RuNiSi2 (Pmn2_1, no. 31), (100)-oriented surface, slab thickness = 4.5 Å
functional: hybrid DFT (HSE06)
vacuum work function: 4.63 eV

nickel (Ni), film with its surfaces parallel to the (0001) planes, ~10 Å thick, outermost Ni replaced by Co
functional: DFT (PBEsol)
vacuum work function: 5.25 eV

InS, neutral In vacancy in a sheet, 36-atom cell
functional: DFT (PBE)
vacuum work function: 6.01 eV

beta-iron monoboride, (001)-oriented surface, slab thickness = 5.9 Å
functional: DFT-LDA
vacuum work function: 5.11 eV
measured: FeB (Pnma): work function 3.6 eV

CoB (Pnma), (001) surface, 5.8 Å film
functional: DFT (PBE)
vacuum work function: 5.03 eV

HfPtGe2 (Pmn2_1, no. 31), (010)-oriented surface, slab thickness = 11.5 Å
functional: DFT (PBEsol)
vacuum work function: 3.89 eV

AuSbTe2 (R3m, no. 160), (11-20)-oriented surface, slab thickness = 6.2 Å
functional: PBE+D3(BJ)
vacuum work function: 4.75 eV

L12 ScIr3 (Pm-3m), (111) surface, 6.7 Å film
functional: DFT (PBEsol)
vacuum work function: 4.68 eV

Hf3Ge2 (P4/mbm, no. 127), (100)-oriented surface, slab thickness = 10.6 Å
functional: rVV10
vacuum work function: 4.12 eV

CoAgAl4 (R-3m, no. 166), (11-20)-oriented surface, slab thickness = 4.1 Å
functional: AM05
vacuum work function: 3.79 eV

TaNbAs4 (Cm), (010) surface, 8.4 Å film
functional: hybrid DFT (HSE06)
remark: doubtful
vacuum work function: 4.68 eV

Al2Cu (P-3m1), (11-20) surface, 5.7 Å film
functional: DFT (r2SCAN)
vacuum work function: 4.48 eV

ordered Hf0.5Zr0.5C (R-3m, no. 166), (11-20)-oriented surface, slab thickness = 5.0 Å
functional: DFT-LDA
vacuum work function: 3.54 eV

copper(II) selenide (CuSe) (P4/nmm, no. 129), 2D form, 1-layer
functional: PBE+D3
vacuum work function: 5.49 eV

WTiO4 (Imm2, no. 44), (100)-oriented surface, slab thickness = 8.0 Å
functional: DFT (r2SCAN)
remark: doubtful
vacuum work function: 3.90 eV

HfNbSe4 (P2/m, no. 10), 2D form, 2-layer
functional: PBE+D3(BJ)
vacuum work function: 5.00 eV

Bi2Sb2S3Te3, Sn substituting for Bi (Sn_Bi) in a sheet, 1/4 substitution
functional: DFT-LDA
remark: doubtful
vacuum work function: 5.27 eV

Ta2NbC3 (P-3m1, no. 164), (10-10)-oriented surface, slab thickness = 8.2 Å
functional: DFT-LDA
vacuum work function: 4.29 eV

LiAlSi (P4/nmm, no. 129), (001)-oriented surface, slab thickness = 13.2 Å
functional: r²SCAN+D3(BJ)
vacuum work function: 3.13 eV

TiVSi4 (P21/m), (010) surface, 5.3 Å film
functional: DFT (r2SCAN)
vacuum work function: 4.64 eV

Na6ZnGe2 (C2/m, no. 12), (010)-oriented surface, slab thickness = 10.4 Å
functional: vdW-DF
remark: doubtful
vacuum work function: 2.59 eV

AlGa2N3 (P-3m1, no. 164), (10-10)-oriented surface, slab thickness = 7.7 Å
functional: WC
vacuum work function: 5.40 eV

Zr2Ir (I4/mcm), (101) surface, 10.6 Å film
functional: DFT (PBEsol)
vacuum work function: 3.81 eV

TiSnS2Se2 (P2/m), sheet, 2 layers
functional: DFT-LDA
vacuum work function: 6.13 eV

ZrMoN2 (P-6m2, no. 187), (11-20)-oriented surface, slab thickness = 7.4 Å
functional: DFT-LDA
vacuum work function: 4.07 eV

Re2B (I4/mcm), (101) surface, 3.5 Å film
functional: DFT-LDA
vacuum work function: 4.84 eV

GeSSe (P3m1, no. 156), 2D form, 3-layer
functional: PBE+D3(BJ)
remark: doubtful
vacuum work function: 5.98 eV

PtTe2 (P-3m1), (11-20) surface, 4.1 Å film
functional: DFT-LDA
vacuum work function: 4.43 eV
measured: PtTe2 (1T, P-3m1): work function 4.65 eV (single crystal, (001) face, ultraviolet photoelectron spectroscopy)

B20 nickel monosilicide (P2_13, no. 198), (001)-oriented surface, slab thickness = 4.5 Å
functional: PW91
vacuum work function: 4.62 eV
measured: NiSi (Pnma): work function 4.84 eV (approximate value)

δ-AuSn (P6_3/mmc, no. 194), (10-10)-oriented surface, slab thickness = 15.3 Å
functional: DFT (PBE)
vacuum work function: 4.14 eV

niobium (Nb), film with its surfaces parallel to the (001) planes, ~12 Å thick, outermost Nb replaced by Fe
functional: DFT (PBE)
vacuum work function: 4.27 eV

CrSn2 (P6_422, no. 181), (0001)-oriented surface, slab thickness = 9.9 Å
functional: DFT (PBEsol)
vacuum work function: 4.17 eV